Simulation summary

Formula & Symmetry & Case & expt. & Functional & Remark & Calculated minimum direct band gap [eV] \\
\hline
NbLaBa2O6 & Fm-3m, No. 225 & - & - & HSE06@PBE & - & 4.875 \\
GaYCaO4 & I4mm, No. 107 & - & - & HSE06@PBE & - & 5.862 \\
BiRb6As & P4/mmm, No. 123 & at 1.5 GPa & - & HSE06+D3(BJ) & - & 0.890 \\
Mg3ZnS4 & Cmmm & - & - & PBE & - & 1.441 \\
germanium carbide & P3m1, No. 156 & -4.5% biaxial strain in (0001), no Poisson relaxation & - & PBEsol0 & - & 5.198 \\
silicon carbide & P-6m2, No. 187 & - & SiC (3C, F-43m): smallest direct gap 6.0 eV (298 K) & LDA & - & 2.100 \\
InGa3S4 & P3m1 & - & - & LDA & - & 1.194 \\
Sc2YF9 & Cmmm, No. 65 & - & - & HSE03 & - & 8.700 \\
SnH4 & Pban & - & - & PBE0 & - & 6.860 \\
Cs2RbI3 & I4/mmm & -1.5% uniaxial strain along [001] & - & PBE & - & 3.767 \\
Si3GeSn2 & Imm2, No. 44 & biaxially strained by +2% in the (001) plane & - & LAK & doubtful: the gap is so narrow that the bands may be crossed or inverted & 0.092 \\
tetragonal perovskite BTO & - & - & smallest direct gap 3.13 eV (tetragonal, single crystal, 298 K, from k^2 extrapolation, optical absorption edge) & GW (G₀W₀@LDA) & - & 3.815 \\
gamma-CuBr & F-43m & +1% uniaxial strain along [111] & unstrained CuBr (zinc blende, F-43m): band gap 3.07 eV (0 K, direct) & PBEsol & - & 0.412 \\
beta-Si3N4 & P63/m & +1.6% uniaxial strain along [0001] & unstrained Si3N4 (cubic spinel, Fd-3m): band gap 4.8 eV (powder, soft X-ray absorption and emission spectroscopy) & LDA & - & 3.976 \\
ordered GaP0.2As0.8 & R3m, No. 160 & +1.5% biaxial strain in (0001), no Poisson relaxation & unstrained GaP0.2As0.8 (alloy, F-43m): band gap 1.65 eV (300 K, direct, electroreflectance) & PBEsol & - & 0.397 \\
vacancy-ordered double perovskite cesium hexachlorogermanate & - & - & - & r²SCAN & - & 2.586 \\
Hg2MgS2Se & I-4m2 & - & - & PBEsol & - & 0.204 \\
BiScSe2Te & R3m, No. 160 & - & - & GW (G₀W₀@PBE) & - & 1.085 \\
AlMnO3 & P-1, No. 2 & biaxially strained by +2.4% in the (001) plane & - & PBE & - & 1.385 \\
In3P2As & C222 & +1.5% uniaxial strain along [010] & - & PBE & doubtful: the gap is so narrow that the bands may be crossed or inverted & 0.029 \\
Al2BiLaO6 & R3, No. 146 & - & - & PBEsol0 & - & 5.151 \\
Pb4SSe2Te & R3m, No. 160 & biaxially strained by +1% in the (0001) plane & - & PBE & - & 0.583 \\
PbCdS2 & P3m1 & at 0.5 GPa & - & PBE & - & 1.896 \\
CuAsBr4 & C2/m, No. 12 & at 1.5 GPa & - & r2SCAN+D3(BJ) & - & 0.430 \\
MoSeTe & P-6m2, No. 187 & +1.5% biaxial strain in (0001), no Poisson relaxation & - & PBE+D3(BJ) & - & 0.538 \\
calcite-type indium orthoborate & R-3c, No. 167 & - & - & HSEsol & - & 5.089 \\
SnZrO4 & Cmmm, No. 65 & - & - & HSE06 & - & 3.584 \\
SnSi7Ge8 & Cm & -2.4% biaxial strain in the (100) plane & - & r²SCAN & - & 0.565 \\
ordered Si0.5Ge0.5 & R-3m, No. 166 & - & - & PBE0@PBE & - & 2.073 \\
ordered In0.5Ga1.5O3 & Cm, No. 8 & -3% biaxial strain in (010), no Poisson relaxation & In0.5Ga1.5O3 (alloy, monoclinic beta-Ga2O3 type (dominant), C2/m): band gap 4.55 eV (film) & B3LYP & - & 4.085 \\
Sn3HfO8 & Pmmm, No. 47 & - & - & r²SCAN & - & 1.571 \\
CuAgCl2 & P3m1, No. 156 & +3.6% biaxial strain in (0001), no Poisson relaxation & - & AM05 & - & 0.704 \\